Simulation summary

Task: estimate the r2SCAN result for Ga on the Si site (Ga_Si) (site 1 of 2) in Mg4SnGeSi2N8 in P1, #1 (substituted fraction x = 1/4).
Answer: lattice constant a 5.149 Å, lattice constant b 5.558 Å, lattice constant c 6.634 Å, mean distance from the doped site to its 4 nearest neighbours 1.932 Å and change in volume per atom 1.850 %

Q: What does HSE06@PBE give for a (001)-oriented surface of NaCl-type CaSe (5.9 Å thick)?
A: The electron affinity is 1.83 eV.
Experimentally, CaSe (Fm-3m) has an electron affinity of 2.32 eV (temperature dependence of conductivity and thermionic emission).

Q: What does PBEsol give for a neutral Sn-on-Ti antisite in Pb2SnTiO6 in P4mm (40-atom cell)?
A: The mean outward shift of the defect site's first shell of neighbours is 0.093 Å and the largest shift of a host atom is 0.139 Å.

Q: What does PBEsol give for the (11-20) surface of Ga2NP in R3m (7.1 Å film)?
A: The ionization potential is 5.36 eV.

Task: estimate the PBE result for Si on the Ga site (Si_Ga) (site 2 of 3) in Ga3Al3As5Sb in P3m1, #156 (Si doping level: 11.1%).
Answer: lattice constant a 4.133 Å, lattice constant c 20.15 Å, mean distance from the doped site to its 4 nearest neighbours 2.440 Å and change in volume per atom 0.038 %

Task: estimate the WC result for a (100)-oriented surface of B19 MoPt (6.7 Å thick) (remark: doubtful: it includes the strain energy of another functional's geometry).
Answer: surface energy 2.65 J/m²

Q: What does SevenNet-l3i5 (machine-learned potential) give for a (0001)-oriented surface of Ni9Al2Ge in P-3m1, #164 (18.3 Å thick)?
A: The surface energy is 1.90 J/m².

Task: estimate the PBEsol result for Mg2ScTa in Pmm2, #25.
Answer: density of states within about 0.4 eV of the Fermi level 0.949 states/eV per atom

Task: estimate the PBE result for the (100) surface of CsO3Cl in Pmn21 (9.8 Å film).
Answer: mean distance to the nearest neighbour 1.843 Å, distance between the film's outermost nuclei 8.579 Å and shortest distance between two atoms 1.506 Å

Q: What does MACE-MPA-0 (machine-learned potential) give for a neutral Si-on-Rh antisite defect (Si_Rh) in ThRhSi3 in I4mm, #107 (25-atom cell, chemical potentials of the pure elements)?
A: The defect formation energy is 3.53 eV.

Q: What does MACE-MPA-0+D3(BJ) (machine-learned potential) give for BiSbSeTe2 in C2/m?
A: The shear modulus (Hill average) is 17.85 GPa and the Young's modulus (Hill average) is 45.51 GPa.

Q: What does vdW-DF-cx give for a (100)-oriented surface of BaH2 in Pnma, #62 (13.3 Å thick)?
A: The calculated band gap is 2.86 eV.

Task: estimate the PET-MAD-S 1.6 (machine-learned potential) result for Al2B4P5N in Cm, #8.
Answer: longitudinal speed of sound in a polycrystal 10.30 km/s, transverse speed of sound in a polycrystal 6.278 km/s and elastic Debye temperature 882.7 K

Task: estimate the PBEsol result for Ba4ScSbTa2O12 in P4/mmm, #123.
Answer: energy of formation -2.87 eV per atom

Task: estimate the LDA result for Si on the Ga site (Si_Ga) (site 2 of 2) in In2Ga2Se3Te in P3m1, #156 (substituted fraction x = 1/8) (remark: doubtful: it includes the strain energy of another functional's geometry).
Answer: substitution energy 1.44 eV

Q: What does LDA give for a 2D slab of WRe2S3Se3 (remark: doubtful)?
A: The ionization potential is 4.69 eV.